First-principles data

Crystal  Symmetry  Method  Remark  V/N [Å³ per atom]  experiment
orthorhombic Ag1 Al2 Co1 Cu1  Cmcm, No. 63  SevenNet-0 (machine-learned potential)  -  14.4  -
monoclinic Al1 Au2 Sc3 Zn3  Cm, No. 8  r²SCAN+SOC  -  17.7  -
tetragonal Ag1 Si2 Sr1 Zn1  I4̄m2, No. 119  PBEsol  -  19.0  -
HfTi2Fe3IrRh2Ga3  Cm  HSE06  -  13.5  -
Sb2Se2Te  C2/m  PET-MAD-S 1.6+D3(BJ) (machine-learned potential)  -  28.8  Sb2Se2Te (R3m): volume 28.79 Å³/atom (diffraction)
monoclinic Rh8 V3 W1  C2/m, No. 12  PBEsol  doubtful: it relaxed to a cell whose proportions differ from the given one's by over 8%  13.6  -
B8P6SbAs  Amm2  GFN1-xTB (tight binding)  -  12.6  -
anti-CdCl2-type Cs2O  R-3m  LDA  -  29.8  volume 33.10 Å³/atom (diffraction)